ordered ZnS₀.₄Te₀.₆ (space group R3m, no. 160), (11-20) surface plane, 4.1 Å film; PBEsol; ionization potential (IP): 5.65 eV
MnNi₂Ge₂ (space group Cmcm, no. 63), (001) surface plane, 14.9 Å film; PBEsol; net magnetic moment μ: 0.65 μ_B/atom
Y₂Bi₂Se₃Te₃ (space group Cm, no. 8), free-standing 2D crystal, 1 layer; PBE0@PBE (remark: doubtful); electron affinity: 3.23 eV
RbFe₂As₂ (space group I4/mmm, no. 139), (101) surface plane, 7.2 Å film; SevenNet-0 (machine-learned potential); surface formation energy: 0.86 J/m^2
D019 Fe₃Ge; LDA; net magnetic moment μ: 1.45 μ_B/atom; vs lab value: saturation moment per atom = 1.65 μB (Ni3Sn type (D019), extrapolated to 0 K)
L12 ScAl3 (space group Pm-3m), (111) surface, 7.1 Å film; r2SCAN; vacuum work function: 4.29 eV
InGaAlSb3 (space group Imm2), (010) surface, 4.4 Å film; LDA; computed band gap Eg: 0.90 eV
argutite (GeO₂); PBE (remark: doubtful); static dielectric constant ε0: 15.4; vs lab value: static permittivity = 14.5 (single crystal, in the basal plane, infrared reflectance)
Li₂Co₃NbO₈ (space group R-3m, no. 166); PBE; a-axis length: 5.835 Å; c-axis length: 14.03 Å
Li₄NH, (001) slab, about 10 Å thick, with Ag for the outermost Li; PBEsol; thickness excluding van der Waals radii: 10.47 Å; first-neighbor distance from a substitutional site to the film's host atoms: 1.751 Å
LiMg4B3N6 (space group Im-3m); PBEsol (remark: doubtful); average high-frequency dielectric constant: 4.732; direction-averaged n(0): 2.175
PbGe₇ (space group P3m1, no. 156), neutral germanium self-interstitial (Geᵢ), 32-atom cell, Ge-rich; PBE; formation energy E_f: 0.79 eV